Simulation summary

[r2SCAN meta-GGA] Pd4Ni3Co in #160, at the lattice parameters of CoNi3Cu4: total magnetic moment per atom = 0.67 μB/atom
[r2SCAN meta-GGA] Co2Au2TeO6 in #12, at the lattice parameters of Ag2Co2TeO6: total magnetic moment per atom = 0.55 μB/atom
[DFT (PBEsol)] Pd5MnCd4 in #123, AFM, alternating (001) planes: total magnetic moment per atom = 0.00 μB/atom
[DFT-LDA] cubic BaFeO3 in Pm-3m: total magnetic moment per atom = 0.70 μB/atom [experiment: saturation moment per atom 0.7 μB (cubic perovskite, powder, in a saturating field, magnetisation)]